Q: What does PET-OMat-S (machine-learned potential) give for NbVO₅ (space group Cm) (biaxial ε∥ = -0.8%, (001) plane)?
A: The atomic volume is 14 Å³ per atom.

Q: What does DFT (PBEsol) give for CuAlSi₂O₆ (space group C2/c)?
A: The atomic volume is 14 Å³ per atom.

Task: estimate the MACE-MPA-0 (machine-learned potential) result for HfSnS₄ (space group P-4m2).
Answer: atomic volume 22 Å³ per atom

When unstrained Te (P3121) is measured, the volume is 33.99 Å³/atom (diffraction).
Q: What does PBE+D3(BJ) give for trigonal Te (biaxial ε∥ = -1%, (0001) plane)?
A: The atomic volume is 32 Å³ per atom.

Task: estimate the DFT (PBEsol) result for OsRhAl₂ (space group Fm-3m).
Answer: atomic volume 13 Å³ per atom

Q: What does DFT (PBEsol) give for CoSi (space group F-43m)?
A: The atomic volume is 16 Å³ per atom.

Q: What does Tersoff (force field) give for Ge5Si3 (space group P3m1) (at 4 GPa)?
A: The atomic volume is 21 Å³ per atom.

Task: estimate the PET-OMAD-S (machine-learned potential) result for ScGaN₂ (space group Imma).
Answer: atomic volume 10 Å³ per atom

Q: What does DFT (PBE) give for Ga₄Al₂P₃Sb₃ (space group P-4m2) (-1.2% uniaxial deformation along [110])?
A: The atomic volume is 25 Å³ per atom.

Q: What does DFT (PBE) give for ZnSnO3 (space group P2/c) (-3% biaxial strain in the (001) plane)?
A: The atomic volume is 11 Å³ per atom.

Q: What does EAM (force field) give for L10 NiCu (biaxial ε∥ = +3%, (100) plane)?
A: The atomic volume is 12 Å³ per atom.

Q: What does rev-vdW-DF2 give for BSb (space group Fmm2)?
A: The atomic volume is 23 Å³ per atom.

Q: What does DFT (PBEsol) give for Ca3Ag8 (space group Im-3m)?
A: The atomic volume is 21 Å³ per atom.

Task: estimate the DFT (PBE) result for Fe₂Co₂PtNi (space group Amm2).
Answer: atomic volume 12 Å³ per atom

Q: What does DFT-LDA give for B3P2As (space group I-4m2) (-1% uniaxial strain along [100])?
A: The atomic volume is 12 Å³ per atom.

Task: estimate the DFT-LDA result for CoZrH₃ (space group Cmcm) (remark: doubtful).
Answer: atomic volume 7 Å³ per atom

Task: estimate the DFT-LDA result for Ge2SbGaTe5 (space group P3m1).
Answer: atomic volume 27 Å³ per atom

When K2SnCl6 (Fm-3m) at ambient pressure is measured, the volume is 27.45 Å³/atom (diffraction).
Q: What does DFT (PBEsol) give for K₂SnCl₆ (space group Fm-3m) (external pressure of 1 GPa)?
A: The atomic volume is 26 Å³ per atom.

Task: estimate the DFT-LDA result for Cd₂AsCl (space group P3m1).
Answer: atomic volume 27 Å³ per atom

Q: What does PET-MAD-S 1.6 (machine-learned potential) give for K₂TaNbO₆ (space group Pm)?
A: The atomic volume is 13 Å³ per atom.

In the lab, Sc2O3 (Ia-3) shows a volume of 11.80 Å³/atom (diffraction).
Task: estimate the DFT (PBE) result for Sc2O3 (space group R-3c).
Answer: atomic volume 12 Å³ per atom

Q: What does DFT (PBE) give for CoPt₅Ge₅ (space group P2₁/m)?
A: The atomic volume is 16 Å³ per atom.

Q: What does DFT-LDA give for RbGaCuAs2 (space group P-4m2)?
A: The atomic volume is 25 Å³ per atom.

Q: What does DFT (r2SCAN) give for TiWO₅ (space group Pm) (external pressure of 2.5 GPa)?
A: The atomic volume is 12 Å³ per atom.

Q: What does DFT (PBE) give for TiPt3Al2 (space group P-3m1)?
A: The atomic volume is 15 Å³ per atom.

Task: estimate the DFT (PBE) result for IrPd₃Si₄ (space group Pm) (+1.5% uniaxial deformation along [001]).
Answer: atomic volume 15 Å³ per atom

Q: What does PET-OMAD-S (machine-learned potential) give for GeTiO₃ (space group P4mm)?
A: The atomic volume is 13 Å³ per atom.

Task: estimate the DFT (PBE) result for SnGe (space group P6₃mc).
Answer: atomic volume 30 Å³ per atom

Experiment gives Li (Fm-3m) a volume of 21.35 Å³/atom (diffraction).
Task: estimate the MEAM (force field) result for face-centered cubic Li.
Answer: atomic volume 21 Å³ per atom

Experiment gives LiNbS2 (P63/mmc) a volume of 15.49 Å³/atom (diffraction).
Q: What does DFT (PBE) give for 2H-LiNbS₂?
A: The atomic volume is 16 Å³ per atom.

Task: estimate the DFT (r2SCAN) result for Ag₄AuCuSn₂ (space group Amm2).
Answer: atomic volume 18 Å³ per atom

Q: What does DFT (PBE) give for BaSrTi₂O₆ (space group Fm-3m) (external pressure of 7.5 GPa)?
A: The atomic volume is 12 Å³ per atom.